DFT results

At the r²SCAN level, Na9Ir2O9 (space group P-1) shows a formation energy of -1.3 eV per atom.

At the GGA-PBE level, CsKSiF6 (space group F-43m) shows a net magnetic moment of 0.0 μB per atom.

According to r2SCAN+U+rVV10, CdNi2O4 (space group I41/amd) has a spin polarisation of a current along its best direction of 0.0 %, a largest altermagnetic splitting of 0.00 eV, a mean altermagnetic splitting of 0.000 eV and a lead of the best altermagnetic order over the best other of -2.0 meV per magnetic atom.

At the r²SCAN level, Si2BON3 (space group P2_1/m) shows a formation energy of -1.5 eV per atom.

According to r²SCAN, K2CuO2 (space group Immm) has a volume of 17 Å³ per atom.

At the GGA-PBE level, Ti3Ni4Al (space group P4/mmm) shows a bulk modulus of 159 GPa.

At the GGA-PBE level, ZrP2 (space group Pnma) shows a calculated band gap of 0.0 eV.

At the r²SCAN level, VFeP (space group Pnma) shows a spin polarisation of a current along its best direction of 0.0 %, a largest altermagnetic splitting of 0.00 eV and a mean altermagnetic splitting of 0.000 eV.

According to r2SCAN+rVV10, IrAs (space group Pnma) has a formation energy of -0.2 eV per atom.

According to HSE, Li2TiS3 (space group C2/m) has a calculated band gap of 1.6 eV.

According to r²SCAN, Cs9Ni8O17 (space group P-1) (remark: the magnetic order is undecided) has a net magnetic moment of 0.2 μB per atom.

According to r2SCAN+rVV10, Hf3Ni4Sb4 (space group Amm2) has a calculated least direct gap of 0.68 eV.

According to r2SCAN+rVV10, Cs6AlSb3 (space group P2_1/m) has a formation energy of -0.6 eV per atom.

At the r²SCAN level, Li2Ti2O5 (space group P2/m) shows a net magnetic moment of 0.0 μB per atom.

According to r2SCAN+U, CsNi2F6 (space group Imma) has a formation energy of -2.3 eV per atom.

According to r²SCAN, CaTiN2 (space group R-3m) has a volume of 12 Å³ per atom. In experiments on CaTiN2 (Pmmn), the volume is 13.41 Å³/atom (293 K, diffraction).

At the r²SCAN level, CoRu4Al5 (space group P4/mmm) shows a formation energy of -0.7 eV per atom.

At the GGA-PBE level, H3B7O9 (space group C2) shows a formation energy of -1.9 eV per atom.

According to HSE, Ba3Er2O6 (space group C2/m) (remark: 4f moments left out) has a net magnetic moment of 0.0 μB per atom.

According to r2SCAN+rVV10, CsMgPdF5 (space group Imma) has a bulk modulus of 51 GPa.

At the r²SCAN level, LaYCo4 (space group R3m) shows a volume of 16 Å³ per atom.

According to GGA-PBE, Hf2Ga3 (space group Fdd2) has a bulk modulus of 116 GPa.

At the r²SCAN level, GdNi2Al3 (space group P6/mmm) shows a formation energy of -0.7 eV per atom.

According to r²SCAN, LiMn2CuP2 (space group P4_222) has a volume of 15 Å³ per atom.

At the GGA-PBEsol level, YCuSi (space group P63/mmc) shows a volume of 18 Å³ per atom. When it is measured, the volume is 18.49 Å³/atom (diffraction).

At the r2SCAN+rVV10 level, Rb3Ag3Bi2 (space group R-3m) shows a volume of 34 Å³ per atom.

At the HSE level, NiCr2S4 (space group I4_1md) shows a band gap by HSE06 of 1.34 eV.

According to r²SCAN, Gd2FeSc2Cl4 (space group Cc) has a formation energy of -1.5 eV per atom.

According to r²SCAN, Na3Cr4O8 (space group R-3m) has a formation energy of -2.3 eV per atom.

At the r²SCAN level, RbF3 (space group P2_13) shows a volume of 20 Å³ per atom.

According to r2SCAN+rVV10, PbSe (space group I4_1/amd) has a volume of 28 Å³ per atom. When PbSe (Fm-3m) is measured, the volume is 28.45 Å³/atom (120 K, diffraction).

At the r2SCAN+rVV10 level, ordered InTe0.5S0.5 (space group Cm) shows a volume of 32 Å³ per atom.